Simulation summary

Lu2HgCd (I4/mmm) | SCAN | calculated band gap E<sub>g</sub>: 0.0 eV
AlP, thin (110)-oriented layer, with a thickness of about 10 Å | HSE06 | calculated band gap E<sub>g</sub>: 1.7 eV
cubic diamond (C), (110) surface, slab thickness 13.8 Å, H-passivated | HSE06@PBE | calculated band gap E<sub>g</sub>: 2.7 eV [experiment: bulk C (diamond, Fd-3m): band gap = 5.6 eV]
orthorhombic VW<sub>2</sub>Ge<sub>2</sub>Si<sub>4</sub> (Fmmm, No. 69), (010) surface, 8.0 Å thick film | PBE | calculated band gap E<sub>g</sub>: 0.0 eV
rhombohedral Ba<sub>2</sub>SrZr<sub>2</sub>Nb<sub>2</sub>O<sub>12</sub> (R-3m, No. 166) | PBEsol | calculated band gap E<sub>g</sub>: 2.2 eV
trigonal ordered Cd<sub>0.5</sub>Zn<sub>0.5</sub>S (P3m1, No. 156), (11-20) surface, 3.9 Å thick film | PBE0@PBE | calculated band gap E<sub>g</sub>: 4.5 eV
orthorhombic PtSi (Pnma, No. 62), (100) surface, 11.3 Å thick film | LDA | calculated band gap E<sub>g</sub>: 0.0 eV [experiment: bulk PtSi (B31, Pnma): band gap = 0 eV (a metal, no gap)]
monoclinic ordered Sn<sub>0.5</sub>Ge<sub>0.5</sub>Te (Cm, No. 8), (010) surface, 6.4 Å thick film | HSE06@PBE | calculated band gap E<sub>g</sub>: 0.6 eV
monoclinic Nb<sub>2</sub>O<sub>5</sub> (P2<sub>1</sub>/m, No. 11), free-standing 2D crystal, layer number N = 1 | HSE06@PBE | calculated band gap E<sub>g</sub>: 4.8 eV [experiment: Nb2O5 (phase not stated): band gap = 3.4 eV (n-type)]
InP, thin (110)-oriented layer, ~8 Å thick, outermost P replaced by N | HSE06@PBE (remark: doubtful: the k-points may have missed a band edge, or a crossing of bands) | calculated band gap E<sub>g</sub>: 0.4 eV
ThScAs2 (P4/mmm) | LDA (VWN) | calculated band gap E<sub>g</sub>: 0.0 eV
trigonal Mg<sub>3</sub>STe<sub>2</sub> (P-3m1, No. 164) | HSE06 | calculated band gap E<sub>g</sub>: 1.1 eV
NiAs2, (001) film, about 9 Å thick | PBE | calculated band gap E<sub>g</sub>: 0.0 eV
orthorhombic LaSn<sub>4</sub> (Cmcm, No. 63) | PBEsol | calculated band gap E<sub>g</sub>: 0.0 eV
cubic Ag<sub>2</sub>O (Pn-3m, No. 224) | HSEsol | calculated band gap E<sub>g</sub>: 1.2 eV [experiment: band gap = 1.46 eV (p-type)]
orthorhombic In<sub>3</sub>P<sub>2</sub>Sb (Imm2, No. 44), (010) surface, 12.9 Å thick film | rSCAN | calculated band gap E<sub>g</sub>: 0.7 eV
sinoite (Si<sub>2</sub>N<sub>2</sub>O), (010) surface, 8.3 Å thick film | PBE0@PBE | calculated band gap E<sub>g</sub>: 5.2 eV
SO6I2 (C2/c), sheet, 1 layer | HSE06@PBE | calculated band gap E<sub>g</sub>: 3.3 eV
B2 CoFe (Pm-3m, No. 221), (110) surface, 7.9 Å thick film | PBEsol | calculated band gap E<sub>g</sub>: 0.0 eV [experiment: bulk CoFe (phase not stated): band gap = 0 eV (metallic, no gap)]
antifluorite K<sub>2</sub>Se | PBE | calculated band gap E<sub>g</sub>: 2.4 eV
rhombohedral AgAlTe<sub>2</sub> (R-3m, No. 166), (11-20) surface, 4.1 Å thick film | r2SCAN | calculated band gap E<sub>g</sub>: 2.5 eV [experiment: bulk AgAlTe2 (chalcopyrite, I-42d): band gap = 2.27 eV (300 K)]
CoNiGeSi<sub>3</sub>, thin (11-20)-oriented layer, ~8 Å thick, outermost Co replaced by Ir | PBE | calculated band gap E<sub>g</sub>: 0.0 eV
3C-SiC, (110) surface, slab thickness 9.3 Å, H-passivated | PBE | calculated band gap E<sub>g</sub>: 2.0 eV [experiment: bulk SiC (3C, F-43m): band gap = 2.4 eV (300 K)]
rhombohedral ordered In<sub>0.5</sub>Ga<sub>0.5</sub>Te (R-3m, No. 166), (11-20) surface, 4.3 Å thick film | vdW-DF-cx | calculated band gap E<sub>g</sub>: 0.7 eV
hexagonal LiIO<sub>3</sub> | PBE+D3(BJ) | calculated band gap E<sub>g</sub>: 3.4 eV [experiment: band gap = 4.37 eV (room-temperature experimental gap)]
Suzuki phase Na<sub>6</sub>MnCl<sub>8</sub> | PBE | calculated band gap E<sub>g</sub>: 2.6 eV
SiO2 (I41/amd) | PBEsol | calculated band gap E<sub>g</sub>: 6.0 eV [experiment: SiO2 (phase not stated): band gap = 9.0 eV (300 K)]
monoclinic ordered Zr<sub>0.5</sub>Ti<sub>0.5</sub>O<sub>2</sub> (P2/c, No. 13) | TPSS | calculated band gap E<sub>g</sub>: 2.8 eV [experiment: Zr0.5Ti0.5O2 (alloy, Pbcn): band gap = 3.65 eV (diffuse reflectance at room temperature)]
MgCdSe2 (P63mc) | HSE06@PBE | calculated band gap E<sub>g</sub>: 2.1 eV
cubic ordered InSb<sub>0.25</sub>As<sub>0.75</sub> (P-43m, No. 215) | r2SCAN+D4 | calculated band gap E<sub>g</sub>: 0.0 eV
MoB-type WB, (110) surface, 6.6 Å thick film | r2SCAN+SOC | calculated band gap E<sub>g</sub>: 0.0 eV [experiment: bulk WB (I41/amd): band gap = 0 eV (a metal, no gap)]
orthorhombic MgZn<sub>2</sub>O<sub>3</sub> (Cmc2<sub>1</sub>, No. 36), (010) surface, 17.0 Å thick film | PBE | calculated band gap E<sub>g</sub>: 1.6 eV [experiment: MgZn2O3 (alloy, P63mc): band gap = 3.99 eV (film, optical transmission)]